- TiSi in Fm-3m: r2SCAN mean density of states in a window of roughly ±0.2 eV centred on EF 0.245 states/eV per atom, avg. Fermi velocity vF 3.701 10⁵ m/s, E − E(Pnma) 332.7 meV/atom
- Mg3FeCoO6 in R-3c: PBE+U unit cell dimension a 8.767 angstrom, lattice parameter c 9.971 angstrom
- Fe3CoPdCu in Amm2: PET-OMat-S (machine-learned potential) cell volume per atom 12.3 A^3/atom
- K3Mn2Cl7 in I4/mmm: r2SCAN highest spin moment of any atom 4.548 Bohr magnetons
- Y2LuScO6 in P3m1, (0001) biaxial strain, ε∥ = +1.5%, ε⊥ = 0: PBE mean in-plane stress (negative in compression) 5.461 GPa
- ScZrGa2 in Pmmm: PBEsol mean density of states in a window of roughly ±0.2 eV centred on EF 0.795 states/eV per atom, avg. Fermi velocity vF 3.427 10⁵ m/s
- wurtzite ZnS in P6_3mc, -3.6% uniaxial deformation along [11-20]: PBE electron effective mass m* 0.18 m0; vs lab value: unstrained ZnS (P63mc): electron mass = 0.28 m_e (experimental value quoted from Madelung's 1992 compilation)
- Si3GeO8 in C2/m: PBEsol hole conductivity effective mass (directional harmonic mean) 1.257 m0
- Cd2SeTe in P-4m2: LDA (remark: without LO-TO splitting) highest Γ-point phonon frequency 178 1/cm
- LaSi2NbO8 in I-4m2, (100) plane strained biaxially by +2.4%: r2SCAN calculated band gap Eg 2.36 eV
- Ca2LaTaO6 in I4/m: PBEsol (remark: doubtful) hole conductivity effective mass (directional harmonic mean) 1.484 m0
- MnGeS2 in C2/m, (001) plane strained biaxially by -0.5%: PBE unit cell dimension a 6.442 angstrom, unit cell dimension b 3.717 angstrom, lattice parameter c 6.556 angstrom, D_calc 4.299 g/cm³, ⟨dNN⟩ 2.611 angstrom, shortest center-to-vertex distance in the Ge coordination polyhedron 2.709 angstrom